K3Au3As2 in R-3m by r2SCAN+rVV10 → static dielectric constant ε0 14.1
AgTaO3 in F-43m by r2SCAN meta-GGA → static dielectric constant ε0 288.4; vs measured: AgTaO3 (R3c): static permittivity 150 (powder, dielectric measurement at 1 MHz)
S2I2 in Aea2 by r2SCAN meta-GGA → static dielectric constant ε0 13.2
NaSbB6O12 in P-3 by r2SCAN+rVV10 → static dielectric constant ε0 4.0
LuBi2O4Cl in P4/mmm by HSE06 hybrid DFT → static dielectric constant ε0 24.6
Ba8Hf7TiO24 in Amm2 by r2SCAN meta-GGA → static dielectric constant ε0 36.2
AgBi(IO3)4 in Cc by r2SCAN+rVV10 → static dielectric constant ε0 19.2
NaCaN in P4/nmm by r2SCAN meta-GGA → static dielectric constant ε0 65.2
Ca2Nb2O7 in P21 by r2SCAN meta-GGA → static dielectric constant ε0 36.0; vs measured: static permittivity 45 (298 K, approximate, at 50 MHz)
CsVO2(SeO3) in P21 by r2SCAN meta-GGA → static dielectric constant ε0 7.9
BeAl2Se4 in Fd-3m by r2SCAN+rVV10 → static dielectric constant ε0 11.4
Li2Si5O11 in Aem2 by r2SCAN+rVV10 → static dielectric constant ε0 4.6
ZrSeS2 in P2_1/m by r2SCAN+rVV10 → static dielectric constant ε0 11.6
AgSbP2Se6 in P2_1 by r2SCAN meta-GGA → static dielectric constant ε0 16.4
RbBO2 in Fd-3m by r2SCAN meta-GGA → static dielectric constant ε0 15.7
K2ZnGeS4 in I-4 by r2SCAN meta-GGA → static dielectric constant ε0 9.5
RbPb2IO6 in R3 by r2SCAN+rVV10 → static dielectric constant ε0 30.4
Li2HfWO6 in R3 by r2SCAN meta-GGA → static dielectric constant ε0 35.5
HgSO4 in Pmn2_1 by HSE06 hybrid DFT → static dielectric constant ε0 14.0
LiScS2 in P-3m1 by r2SCAN+rVV10 → static dielectric constant ε0 18.1
AgInS2 in R-3m by r2SCAN meta-GGA → static dielectric constant ε0 24.7
RuSi2P2 in Cc by r2SCAN meta-GGA → static dielectric constant ε0 21.2
CsBaF3 in Cmcm by r2SCAN meta-GGA → static dielectric constant ε0 8.6
YCuZnP2 in P3m1 by r2SCAN meta-GGA → static dielectric constant ε0 24.9